Crystal	Space group	Case	Method	Remark	Result	measured
Ge7 Si3	R3m	-	AM05	-	computed E_g (direct) 0.377 eV	-
K1 Rh1 Te2	R-3m	-	hybrid DFT (HSE06)	-	computed E_g (direct) 1.341 eV	-
Be4 O3 S1	Amm2	+1% biaxial strain parallel to (001)	HISS	-	computed E_g (direct) 4.999 eV	-
Ge4SSeTe2	R3m	-0.5% biaxial strain in the (0001) plane	hybrid DFT (HSE06)	-	computed E_g (direct) 1.030 eV	-
rhombohedral indium monoselenide	-	under +2.25% shear between [1-100] and [11-20]	LDA (VWN)	-	computed E_g (direct) 0.247 eV	unstrained InSe (rhombohedral, R3m): smallest direct gap 1.35 eV
GaAlB2N4	Cm	-2.4% biaxial strain in the (100) plane, other dimensions held	TM	-	computed E_g (direct) 3.977 eV	-
CsTl2TaO4	Cm	-	hybrid DFT (HSE06)	-	computed E_g (direct) 4.426 eV	-
Cd1 Hg3 Se5 Zn1	Imm2	under an applied pressure of 4 GPa	hybrid DFT (HSE06)	-	computed E_g (direct) 0.682 eV	-
magnesium acetylide	P42/mnm	-0.5% biaxial strain parallel to (001)	TASK	-	computed E_g (direct) 3.707 eV	-
Sr4SeTe3	Cmmm	on the lattice of Ca4SeTe3	DFT (PBEsol)	-	computed E_g (direct) 1.070 eV	-
CaZnO2	P3121	-	r2SCAN+D3(BJ)	-	computed E_g (direct) 2.974 eV	-
Al1 P1 Si1	P3m1	under uniaxial strain of -3% in the [0001] direction	DD-PBE0	-	computed E_g (direct) 2.118 eV	-
As7 B1 Ga5 In1	R3m	under uniaxial strain of -1.5% in the [0001] direction	HISS	-	computed E_g (direct) 0.427 eV; E_strained − E_unstrained 2.694 meV/atom; σ (uniaxial, tension positive) -2.613 GPa	-
Cd2 Hg1 Mg1 S4	P3m1	-	r2SCAN-L	-	computed E_g (direct) 0.989 eV	-
Cs1 H6 Ir1 K1 Rb1	F-43m	-	hybrid DFT (HSE06)	-	computed E_g (direct) 4.399 eV	-
gallium nitride	-	under +2.25% shear between [1-100] and [11-20]	hybrid DFT (HSE06)	-	computed E_g (direct) 3.138 eV; E_strained − E_unstrained 2.096 meV/atom; shear stress component 2.630 GPa	unstrained GaN (wurtzite, P63mc): band gap 3.42 eV
ZrPtS2Se2	C2/m	-	vdW-DF-cx	doubtful: the gap is so narrow that the bands may be crossed or inverted	computed E_g (direct) 0.422 eV	-
In1 N4 Sc2 Y1	I-4m2	-2.4% biaxial strain parallel to (001)	DFT (LDA)	-	computed E_g (direct) 0.642 eV	-
Al1 Ga1 N2	Pmmn	under +3% shear between [010] and [001]	DFT (r2SCAN)	-	computed E_g (direct) 2.910 eV	-
3R-WS2	R3m	+4.5% shear strain between [1-100] and [11-20]	MS0	-	computed E_g (direct) 1.938 eV	unstrained WS2 (3R, R3m): smallest direct gap 2.06 eV (77 K, A exciton transition energy, exciton binding not added)
6H-silicon carbide	-	(11-20)-plane biaxial strain: +3%, cell clamped out of plane	DD-RSH-CAM	-	computed E_g (direct) 4.225 eV	unstrained SiC (cubic, F-43m): smallest direct gap 6.0 eV (300 K)
SrZnO2	R-3m	-	DD-RSH-CAM	-	computed E_g (direct) 6.146 eV	SrZnO2 (Pnma): band gap 3.95 eV (nanostructure, optical absorption edge)
Hf1 Mg1 N2	R-3m	under an applied pressure of 2.5 GPa	hybrid DFT (HSE06)	-	computed E_g (direct) 3.502 eV	-
ZnS	P63mc	+3% biaxial strain in the (0001) plane	r2SCAN+D3(BJ)	-	computed E_g (direct) 2.425 eV	unstrained ZnS (cubic, F-43m): band gap 3.68 eV (298 K)
Se5 Sn1 Zn4	Imm2	+1% biaxial strain parallel to (001)	GLLB-SC	-	computed E_g (direct) 2.047 eV	-
Ag2 S3 Si1	Cc	under uniaxial strain of -3% in the [010] direction, other dimensions fixed	HISS	-	computed E_g (direct) 3.221 eV; E_strained − E_unstrained 6.192 meV/atom; σ (uniaxial, tension positive) -3.133 GPa	-
wurtzite-derived zinc silicon nitride	-	(001)-plane biaxial strain: +1%, cell clamped out of plane	r2SCAN+D3(BJ)	-	computed E_g (direct) 4.118 eV	-
Be1 Hg1 Mg1 S3	Imm2	(001)-plane biaxial strain: -4.5%, cell clamped out of plane	HSEsol+SOC	-	computed E_g (direct) 2.772 eV; E_strained − E_unstrained 42.48 meV/atom; avg. in-plane stress (+ = tension) -8.299 GPa	-
C4 Si3 Ti1	P-4m2	-	DFT (PBEsol)	-	computed E_g (direct) 1.272 eV	-
scheelite-type yttrium orthovanadate	-	under uniaxial strain of +2% in the [001] direction	DFT (PBEsol)	-	computed E_g (direct) 2.789 eV	unstrained YVO4 (I41/amd): band gap 3.8 eV
Ba2 Br5 Cl1 In1 Tl1	P1	-	DD-RSH-CAM	-	computed E_g (direct) 5.519 eV	-
ilmenite lithium niobate	-	-	M11-L	-	computed E_g (direct) 4.386 eV	LiNbO3 (R3c): smallest direct gap 4.3 eV (single crystal, 298 K, direct transition)